Calculated properties

- ZnHg5S6 [Pm, No. 6]: r²SCAN (remark: doubtful: so small a gap may close between the k-points) computed energy gap 0.05 eV
- Ta2NbCrN4 [P3m1, No. 156], (11-20) in-plane biaxial strain of -1.5%: SevenNet-0 (machine-learned potential) (remark: doubtful: it relaxed to a cell whose proportions differ from the given one's by over 8%) elastic strain energy 3.725 meV atom⁻¹, mean biaxial stress (tension positive) -3.109 GPa
- cubic BAs, sheared by +3.38% between the [001] and [110] axes: GGA-PBE lowest zone-center optical phonon frequency (negative if imaginary) 663.0 cm⁻¹, average high-frequency dielectric constant 9.900, n_avg (long-wavelength limit, mean over directions) 3.146; vs experiment: unstrained BAs (zincblende, F-43m): refractive index 3.04 (at 908 nm)
- HfSiO4 [Cmmm, No. 65]: GGA-PBEsol (remark: without LO-TO splitting) highest-frequency Γ mode without LO–TO splitting 853 cm⁻¹; vs experiment: HfSiO4 (I41/amd): highest zone-centre phonon 1022 cm⁻¹ (powder, Raman spectroscopy)
- WMo3Te8 [P-6m2], +1% uniaxial strain along [1-100]: r2SCAN+rVV10 (remark: doubtful) conduction-band effective mass 0.56 m_0
- MnIn2TiO6 [P-6m2]: DFT-LDA mean atomic volume 11.4 A^3/atom
- CoTi [Pm-3m, No. 221], cell parameters taken from CoAl: SevenNet-0 (machine-learned potential) (remark: without LO-TO splitting) highest-frequency Γ mode without LO–TO splitting 179 cm⁻¹
- WSe2, 2D sheet: HSE06@PBE ionization potential (IP) 5.30 eV